Computed values

Q: What does DFT (PBE) give for TaNbO₅ (Immm) (at 3 GPa)?
A: The volume is 13.9 Å³ per atom.

In the lab, unstrained FeGa3 (P42/mnm) shows a volume of 16.07 Å³/atom (diffraction).
Task: estimate the DFT (PBE) result for FeGa3 (P42/mnm) (+1.5% biaxial strain in the (001) plane).
Answer: volume 16.4 Å³ per atom

Q: What does PBE+U give for MgNiHfO₄ (P4₁22)?
A: The volume is 11.8 Å³ per atom.

Experiment gives TiCo3 (Pm-3m) a volume of 11.38 Å³/atom (diffraction).
Q: What does DFT (PBEsol) give for L12 TiCo₃?
A: The volume is 11.2 Å³ per atom.